Formula & Space group & System & measured & Theory & Result \\
\hline
BaTiAs2O8 & P-3 & +4.5% biaxial strain in the (0001) plane, other dimensions held & - & HSE06 & computed E$_g$ (direct) 4.412 eV; strain energy 13.71 meV per atom; mean in-plane stress (negative in compression) 3.472 GPa \\
ordered In$_{0.25}$Ga$_{0.75}$P & P3m1 & - & - & HSEsol & computed E$_g$ (direct) 1.657 eV \\
Bi$_2$Cu$_2$O$_2$SSe & P4mm & - & BiCuOS0.5Se0.5 (alloy, P4/nmm): band gap 0.89 eV (infrared diffuse reflectance) & HSE06+D3(BJ) & computed E$_g$ (direct) 1.507 eV \\
Na$_2$O & Fd$\bar{3}$m & +2% biaxial (111) strain at constant perpendicular cell length & - & r²SCAN0 & computed E$_g$ (direct) 3.192 eV; strain energy 4.079 meV per atom; mean in-plane stress (negative in compression) 0.751 GPa \\